Simulation summary

Mg2Zn4TeSSe4 [C2/m] (on the lattice of Mg2Cd4TeSSe4) was studied in DFT-PBEsol (remark: without LO-TO splitting), where its highest Γ-point phonon frequency equals 257 cm-1.

H4SnP2F2 [C2/m, #12] was studied in PET-OMAD-S+D3(BJ) (machine-learned potential) (remark: without LO-TO splitting), where its highest Γ-point phonon frequency equals 2402 cm-1.

Within PET-MAD-S 1.6 (machine-learned potential), LuMoO4F [P-1] (remark: without LO-TO splitting) is found to have a highest Γ-point phonon frequency of 942 cm-1.

Within DFT-PBEsol, Na2ZnSnTe4 [I-4, #82] (remark: without LO-TO splitting) is found to have a highest Γ-point phonon frequency of 190 cm-1.

Within DFT-r2SCAN, rock salt scandium mononitride [Fm-3m, #225] (+3% biaxial strain parallel to (110), zero out-of-plane strain) (remark: without LO-TO splitting) is found to have a highest Γ-point phonon frequency of 259 cm-1. When ScN (Fm-3m) is measured, the highest zone-centre phonon is 340.7 cm⁻¹ (film, spectroscopic ellipsometry).

CrFe2Pd2 [I4/mmm, #139] was studied in PET-OMat-S (machine-learned potential) (remark: without LO-TO splitting), where its highest Γ-point phonon frequency equals 247 cm-1.

Li3Cu [Fm-3m, #225] was studied in WC (remark: without LO-TO splitting), where its highest Γ-point phonon frequency equals 381 cm-1.

Cs2MgBrClI2 [Immm, #71] was studied in r2SCAN+D4 (remark: without LO-TO splitting), where its highest Γ-point phonon frequency equals 203 cm-1.

InAl2P3 [I-4m2, #119] (8 GPa) was studied in DFT-PBEsol (remark: without LO-TO splitting), where its highest Γ-point phonon frequency equals 476 cm-1.

Within SevenNet-l3i5 (machine-learned potential), RbIrSe2 [R3m, #160] (remark: without LO-TO splitting) is found to have a highest Γ-point phonon frequency of 196 cm-1.

Rb4HCl2Br [P2/m, #10] (-1% uniaxial deformation along [100]) was studied in DFT-HSE06 (remark: without LO-TO splitting), where its highest Γ-point phonon frequency equals 435 cm-1.

Sr2OPo [P4/nmm, #129] was studied in DFT-HSE06 (remark: without LO-TO splitting), where its highest Γ-point phonon frequency equals 381 cm-1.